{"compound": "ordered AlTe₀.₅Se₀.₅", "space_group": "R3m, no. 160", "method": "HSE06 hybrid DFT", "theoretical band gap Eg [eV]": 1.61}
{"compound": "C", "space_group": "Fd3̄m, no. 227", "system": "(110) face, 6.3 Å film, hydrogen-capped", "method": "SCC-DFTB+LJ (tight binding)", "theoretical band gap Eg [eV]": 7.66, "measured": "bulk C (diamond, Fd-3m): band gap 5.47 eV (300 K)"}
{"compound": "Fe₇Ru", "space_group": "P6̄m2, no. 187", "method": "DFT-LDA", "remark": "doubtful", "density of states within about 0.4 eV of the Fermi energy [states/eV per atom]": 1.254}
{"compound": "Li₃InGa", "system": "(112̄0) surface slab, about 9 Å thick, with Hg for the outermost In", "method": "DFT (PBE)", "avg. NN distance rNN [Å]": 2.732, "separation of the outermost nuclei along the surface normal [Å]": 7.331, "dNN between a substituted site and the rest of the film [Å]": 2.703}
{"compound": "ordered PbTe₀.₅Se₀.₅", "space_group": "P4/mmm, no. 123", "method": "DFT (PBEsol)", "mean atomic volume [A^3/atom]": 31.0}
{"compound": "ZnSiN₂", "space_group": "R3m, no. 160", "system": "O on the N site (next to 3 Si and 1 Zn), 1 in 14", "method": "PBEsol+D3(BJ)", "remark": "doubtful", "total magnetization of the cell [μB]": 0.196, "largest local spin magnetic moment μ_spin [μB]": 0.013}
{"compound": "Sb₃GaSe₄Te₂", "space_group": "Cm, no. 8", "system": "nanosheet, 1 layer", "method": "r²SCAN+D3(BJ)", "remark": "doubtful", "VBM depth below vacuum [eV]": 4.97}
{"compound": "ScGa3O6", "space_group": "R3", "method": "SevenNet-0 (machine-learned potential)", "compression modulus [GPa]": 190}
{"compound": "ordered InSe₀.₅S₀.₅", "space_group": "P6̄m2, no. 187", "system": "neutral In vacancy (next to 1 In and 3 S), 32-atom cell, from the pure elements", "method": "DFT-LDA", "remark": "doubtful: it includes the strain energy of another functional's geometry", "defect formation enthalpy ΔHf [eV]": 3.05}
{"compound": "AuInSn₂", "space_group": "P4/mmm, no. 123", "method": "DFT (PBEsol)", "stiffness matrix element C33 [GPa]": 71.10, "stiffness matrix element C44 [GPa]": 17.13, "Hill-averaged Poisson ratio": 0.418, "longitudinal sound velocity vl (polycrystalline) [km s⁻¹]": 2.769, "transverse elastic wave velocity in the polycrystal [km s⁻¹]": 1.041, "elastic Debye temperature θD [K]": 122.8}
{"compound": "Sn2S3Te", "space_group": "P3m1", "system": "neutral Te-on-Sn antisite (next to 3 S and 3 Te), 24-atom cell, from the pure elements", "method": "r²SCAN+D3(BJ)", "defect formation enthalpy ΔHf [eV]": 1.16}
{"compound": "InGa3Se4", "space_group": "P21/m", "method": "r²SCAN+D4", "electron effective mass m* [mₑ]": 0.14}
{"compound": "MoCu2Al", "space_group": "P4/mmm", "method": "PET-OMAD-S (machine-learned potential)", "remark": "doubtful: it relaxed to a cell whose proportions differ from the given one's by over 8%", "mean atomic volume [A^3/atom]": 13.0}
{"compound": "PdSe2", "space_group": "Pa-3", "system": "(001) surface, 12.4 Å film", "method": "DFT (PBEsol)", "remark": "doubtful", "density of states within about 0.2 eV of the Fermi energy [states/eV per atom]": 0.497}
{"compound": "ilmenite-type LiTaO₃", "method": "DFT (PBE)", "density [g/cm^3]": 6.781, "avg. NN distance rNN [Å]": 1.973, "unit-cell parameter a [Å]": 5.258, "cell parameter along the c axis [Å]": 14.48, "average distance between Ta and its 3 nearest neighbours [Å]": 1.926, "measured": "LiTaO3 (R3c): density 7.454 g/cm³"}
{"compound": "KNiS₂", "space_group": "C2/c, no. 15", "method": "DFT (PBE)", "theoretical band gap Eg [eV]": 0.00}
{"compound": "Ga₄TeSe₂S", "space_group": "Cm, no. 8", "method": "r²SCAN+D3(BJ)-ATM", "mean atomic volume [A^3/atom]": 25.5}
{"compound": "BiSbSe3", "space_group": "Pnma", "system": "(100) surface, 17.4 Å film", "method": "r2SCAN meta-GGA", "VBM depth below vacuum [eV]": 5.53}
{"compound": "Hf₂Ta₃C₅", "space_group": "Immm, no. 71", "method": "DFT (PBEsol)", "remark": "without LO-TO splitting", "top zone-centre optical mode [cm-1]": 656}
{"compound": "α-GeS", "method": "HSE06@PBE", "theoretical band gap Eg [eV]": 1.67, "measured": "band gap 1.8 eV (orthorhombic)"}
{"compound": "CaAlAs", "space_group": "P3m1, no. 156", "system": "(112̄0) face, 7.9 Å film", "method": "DFT (PBEsol)", "VBM depth below vacuum [eV]": 3.32}
{"compound": "Sn3SSe5", "space_group": "Cm", "system": "sheet, 2 layers", "method": "r²SCAN+rVV10", "theoretical lowest direct bandgap [eV]": 1.057, "measured": "bulk Sn3SSe5 (alloy, P-3m1): optical gap 1.41 eV (300 K, piezoreflectance)"}
{"compound": "orthorhombic PtSi", "space_group": "Pnma, no. 62", "system": "Ga on the Si site, 12.5% Ga", "method": "DFT (PBEsol)", "unit-cell parameter a [Å]": 5.576, "cell length b [Å]": 3.595, "cell parameter along the c axis [Å]": 5.969, "⟨d⟩ from the doped site to its 8 NNs [Å]": 2.644, "volume change per atom [%]": 0.442}
{"compound": "TiGeO₄", "space_group": "Cmmm, no. 65", "method": "r2SCAN meta-GGA", "E_form [eV atom⁻¹]": -2.60}